Computed values

We ran DFT (PBEsol) on the (001) face of NiFe [C2/m, #12] (thickness t = 17.0 Å) and found that its E_surf is 2.75 J/m2.
We ran r2SCAN+rVV10 on an atomically thin sheet of SnSb2S2Te2 [R3m, #160] (2L) (remark: doubtful) and found that its ionisation energy is 5.26 eV.
We ran DFT (PBEsol) on Pb_{Al} in ordered Ga0.5Al0.5N [R3m, #160] (substituted fraction x = 1/7) and found that its theoretical maximum gap around the Fermi energy is 1.520 eV and its theoretical occupied-unoccupied gap is 0.000 eV.
When an atomically thin sheet of CrNbS2Se2 [P2/m, #10] (number of layers: 1) is calculated with rev-vdW-DF2, the N(E) within ~0.2 eV of EF is 0.452 states/eV per atom, the spin polarization near EF is 17.93 % and the largest atomic spin magnetic moment is 2.390 Bohr magnetons.
We ran DFT (PBE) on the (110) face of CoPt2Ni [Pmmm, #47] (thickness t = 8.6 Å) and found that its N(E) within ~0.2 eV of EF is 1.203 states/eV per atom, its spin polarization near EF is -57.12 % and its largest atomic spin magnetic moment is 1.961 Bohr magnetons.
When ordered Co2Hf0.5Zr0.5Ge2 [Cmmm, #65] is calculated with r2SCAN meta-GGA, the N(E) within ~0.4 eV of EF is 0.587 states/eV per atom.
We ran DFT (PBEsol) on the (100) face of LaCu2Si2 [I4/mmm, #139] (thickness t = 8.2 Å) and found that its E_surf is 1.64 J/m2.
When β-InGaO3 is calculated with PBEsol+D3(BJ) (remark: doubtful: it includes the strain energy of another functional's geometry), the formation energy is -1.73 eV atom⁻¹.
We ran rev-vdW-DF2 on ordered GeSe0.5Te0.5 [Pmc2_1, #26] (remark: doubtful: two programs disagree under rev-vdW-DF2) and found that its electron effective mass is 0.23 mₑ.
We ran PET-OMat-S (machine-learned potential) on the (010) face of Ba2Bi3 [Immm, #71] (thickness t = 11.7 Å) and found that its E_surf is 0.34 J/m2.
We ran MACE-MPA-0 (machine-learned potential) on ilmenite-type LiAsO3 [R-3, #148] and found that its V/N is 10.1 Å3/atom. In the lab, it shows a volume of 9.48 Å³/atom (diffraction).
We ran r2SCAN meta-GGA on MnMoO4 [P2/c, #13] (remark: not the ground state) and found that its a-axis lattice constant is 4.547 angstrom, its b-axis length is 5.468 angstrom and its unit-cell edge length c is 4.805 angstrom.
When ordered InBr0.5I0.5 [C2/m, #12] is calculated with PET-OMat-S (machine-learned potential), the G_Hill is 5.86 GPa, the E_Hill is 14.92 GPa, the highest Gamma-point phonon wavenumber of the calculated cell is 91.91 1/cm, the Poisson's ratio from the Hill-averaged bulk and shear moduli is 0.272, the vL (polycrystal) is 1.953 km s⁻¹ and the aggregate shear-wave velocity VS is 1.092 km s⁻¹.
We ran DFT (PBEsol) on LuAlGa2O6 [Cm, #8] and found that its formation energy is -2.56 eV atom⁻¹.
When the (001) face of Y5Ru2 [C2/c, #15] (thickness t = 3.6 Å) is calculated with DFT (PBEsol), the vacuum work function is 2.87 eV.
When the (100) face of ordered W0.5Mo0.5 [Cmmm, #65] (thickness t = 11.0 Å) is calculated with DFT (PBE), the N(E) within ~0.2 eV of EF is 0.888 states/eV per atom.